First-principles data

At the HSE06+D3(BJ) level, NbPt2Se6 in C2/m shows an average DOS within approximately ±0.2 eV of the Fermi level of 0.258 states/eV per atom.
At the ωB97X level, monoclinic Ba2AlSnAs in #11 (same cell size and shape as Ba2GaSnAs) shows a calculated minimum direct energy gap of 4.811 eV.
According to r²SCAN, tetragonal La3Mg4Lu in #123 has a lattice constant a of 3.884 angstrom, a c of 15.86 angstrom, a crystallographic density D_x of 4.781 g/cm3, a mean nearest-neighbour (NN) spacing of 3.359 angstrom, a shortest La nearest-neighbour distance of 3.422 angstrom and a maximum first-shell bond length around lanthanum of 4.103 angstrom.
According to r²SCAN, orthorhombic Al4B3As7 in #44 has a lattice constant a of 3.709 angstrom, a unit-cell edge length b of 25.99 angstrom, a c of 5.427 angstrom, a crystallographic density D_x of 4.220 g/cm3 and a mean nearest-neighbour (NN) spacing of 2.213 angstrom.
At the GGA-PBEsol level, hexagonal TiIrGe in #187 shows an elastic stiffness coefficient c13 of 80.80 GPa, an elastic stiffness coefficient c33 of 366.1 GPa, an elastic stiffness coefficient c44 of 62.91 GPa, a Poisson's ratio from the Hill-averaged bulk and shear moduli of 0.325, a longitudinal wave speed c_L in a polycrystal of 5.258 km/s and a transverse sound velocity v_t of the polycrystalline aggregate of 2.679 km/s.
According to r²SCAN, monoclinic CdScAlSe2Te2 in #5 has a crystallographic density D_x of 4.497 g/cm3, a mean nearest-neighbour (NN) spacing of 2.539 angstrom, a lattice constant a of 8.373 angstrom, a unit-cell edge length b of 12.07 angstrom, a c of 6.018 angstrom and a conventional unit-cell parameter β of 133.5 °.
Experiment gives Cd2As3I (C2/c) a = 8.436, b = 9.594, c = 7.952 Å (diffraction structure refinement, on the paper's own axes). According to r²SCAN, monoclinic Cd2As3I in #15 has a lattice constant a of 8.525 angstrom, a unit-cell edge length b of 9.679 angstrom, a c of 8.052 angstrom, a crystallographic density D_x of 5.861 g/cm3, a mean nearest-neighbour (NN) spacing of 2.608 angstrom and a conventional unit-cell parameter β of 100.5 °.
According to r²SCAN, rhombohedral MgLa2VO6 in #148 has a total magnetic moment per atom of 0.10 μB/atom.
According to DD-PBE0, orthorhombic Ag2AsOF5 in #44 has a calculated minimum direct energy gap of 5.717 eV.
At the PBEsol+DMFT level, rhombohedral TiAg in #166 shows a maximum dynamically screened moment of a d shell in the paramagnetic state of 0.324 Bohr magnetons, a maximum short-time (τ = 0) d-shell moment of 1.726 Bohr magnetons and a mass enhancement factor of 1.274.
According to GGA-PBEsol, orthorhombic ScRh4In3 in #47 (under uniaxial strain of -3% in the [010] direction) has an average DOS within approximately ±0.2 eV of the Fermi level of 0.271 states/eV per atom, a ΔE vs. the undeformed cell of 6.793 meV per atom and a stress along the uniaxial loading direction (positive for tension) of -4.354 GPa.
At the GGA-PBEsol level, Ti3NbC2N2 in R-3m shows an average volume per atom of 9.9 Å³/atom.
According to GGA-PBEsol, CuBS2 in I-42d (+1.12% shear strain between [110] and [001]) has a ΔE vs. the undeformed cell of 0.462 meV per atom and a τ_shear of 0.958 GPa.
At the AM05 level, tetragonal VRh in #123 (at p = 6 GPa) shows an average DOS within approximately ±0.2 eV of the Fermi level of 1.044 states/eV per atom and an average band velocity magnitude at E_F of 4.570 10⁵ m/s.
At the SOGGA level, rhombohedral IrCu3Al3 in #160 shows an average DOS within approximately ±0.2 eV of the Fermi level of 0.380 states/eV per atom.
According to HLE16, trigonal HgB2C8N8 in #164 (at p = 1.5 GPa) has a CBM effective mass of 1.43 m_0.
At the LDA level, GaBN2 in Aem2 (at 2 GPa) shows an orientationally averaged effective hole mass (harmonic average) of 1.106 m_0.
At the GGA-PBEsol level, rhombohedral La2Mn17 in #166 (remark: doubtful) shows a transverse sound velocity v_t of the polycrystalline aggregate of 2.877 km/s and a Debye temperature from elastic constants of 407.9 K.
At the r2SCAN-L level, trigonal Ni5Cu3In4 in #156 shows a formation energy per atom of -0.02 eV per atom.
According to r2SCAN+D3(BJ), trigonal In7GaSe4S4 in #156 (at p = 0.5 GPa) has a CBM effective mass of 0.18 m_0.
At the r²SCAN level, TiNbO4 in I-4m2 (remark: doubtful: the cells may be in different spin or electronic states, so their differences needn't come from the stated change) shows an average DOS within approximately ±0.2 eV of the Fermi level of 0.432 states/eV per atom.
Measurements on Li3N (P6/mmm) find a formation enthalpy of -164 kJ/mol. At the PET-OMAD-S (machine-learned potential) level, alpha-trilithium nitride shows a formation energy per atom of -0.42 eV per atom.
At the LAK level, tetragonal AlB4N5 in #119 ((100) in-plane biaxial strain of -1.5%) shows a calculated minimum direct energy gap of 4.523 eV.
At the GGA-PBEsol level, orthorhombic SnGe2 in #20 shows a bulk modulus B_0 of 51 GPa.